compound & symmetry & system & method & remark & result & expt. \\
\hline
orthorhombic Ga3In2BAs6 & Pmm2, No. 25 & - & DFT-r2SCAN & without LO-TO splitting & maximum zone-center phonon frequency (no LO-TO splitting) 557 1/cm & - \\
orthorhombic niobium carbide & Cmcm, No. 63 & - & DFT-HSE06 & - & enthalpy of formation -0.31 eV atom⁻¹ & NbC (Fm-3m): formation enthalpy -138.9 kJ/mol (298 K) \\
Cs2SeI4 & I4/mmm & - & HISS & doubtful & hole effective mass (harmonic mean over directions) 4.495 m₀ & - \\
Cu2Al2Se3S & Pm & - & DFT-r2SCAN & - & me* 0.66 m₀ & - \\
monoclinic HfAg2Br4Cl2 & C2/m, No. 12 & - & rVV10 & doubtful & me* 0.64 m₀ & - \\
monoclinic aluminum niobate & P2/c, No. 13 & +1% (100) biaxial strain & evGW0@r²SCAN & - & calculated bandgap 5.17 eV & - \\
monoclinic VTa3 & P2/m, No. 10 & - & DFT-PBEsol & - & V/N 16.6 Å³ per atom & - \\
cubic gallium antimonide & - & +6.75% shear, axes [110] and [001] & vdW-DF2 & - & calculated bandgap 0.00 eV & unstrained GaSb (zincblende, F-43m): band gap 0.7 eV (300 K) \\
tetragonal dinickel boride & I4/mcm, No. 140 & (001) plane strained biaxially by +2%, remaining dimensions unchanged & optB88-vdW & - & DOS near EF (about ±0.2 eV) 0.660 states/eV per atom & - \\
orthorhombic bismuth telluride & Pnma, No. 62 & - & DFT (LDA) & - & enthalpy of formation -0.14 eV atom⁻¹ & Bi2Te3 (R-3m): formation enthalpy -77.4 kJ/mol, or -0.16 eV/atom (298 K) \\
orthorhombic ZnCdTe2 & Pmm2, No. 25 & -1% (001) biaxial strain & DFT-HSE06 & - & calculated Eg^dir 1.736 eV; strain energy Es 1.063 meV/atom; average of the two in-plane principal stresses (tension taken as positive) -0.537 GPa & - \\
rhombohedral LaC3O6H3 & R3m, No. 160 & - & DFT-HSE06 & - & calculated bandgap 6.12 eV & - \\
monoclinic AlIn3NAs3 & Cm, No. 8 & - & DFT-r2SCAN & without LO-TO splitting & maximum zone-center phonon frequency (no LO-TO splitting) 478 1/cm & - \\
CaNi3Al2 & P6/mmm & at 2 GPa & DFT-PBEsol & without LO-TO splitting & maximum zone-center phonon frequency (no LO-TO splitting) 406 1/cm & - \\
tetragonal TlSb2O4Br & P4/mmm, No. 123 & - & DFT-r2SCAN & - & absorption edge at α = 10 μm⁻¹ 2.388 eV; reflectance at 589 nm 24.43 %; n(589 nm) 2.954; k at 589 nm 0.042; n(193 nm) 1.894; k at 193 nm 2.173 & - \\
PbN3Cl & P21/m & - & PBE0 & - & calculated bandgap 4.50 eV & - \\